Calculated properties

Cl<sub>4</sub>CsOU in #83 / r²SCAN / largest atomic magnetic moment: 0.92 μB / volume magnetization μ<sub>0M</sub>: 0.00 T / min(E<sub>non</sub>-FM) − E<sub>FM</sub>: -8 meV per magnetic atom
orthoferrite FeO<sub>3</sub>Tb / r²SCAN+U (remark: 4f moments left out) / largest atomic magnetic moment: 3.94 μB / volume magnetization μ<sub>0M</sub>: 0.00 T / min(E<sub>non</sub>-FM) − E<sub>FM</sub>: -209 meV per magnetic atom; vs experiment: ordered moment 8.6 μB (for Tb, 1.5 K), saturation magnetisation 0.0137 T (orthoferrite, weak net moment)
Cu<sub>2</sub>H<sub>2</sub>Ni<sub>6</sub>O<sub>9</sub> in #12 / r²SCAN+rVV10 / largest atomic magnetic moment: 1.57 μB / volume magnetization μ<sub>0M</sub>: 0.00 T
LiMnO<sub>2</sub> in #59 / PBE / largest atomic magnetic moment: 3.01 μB / volume magnetization μ<sub>0M</sub>: 0.00 T / min(E<sub>non</sub>-FM) − E<sub>FM</sub>: -187 meV per magnetic atom; vs experiment: ordered moment 3.69 μB (for Mn, 11 K, neutron powder diffraction)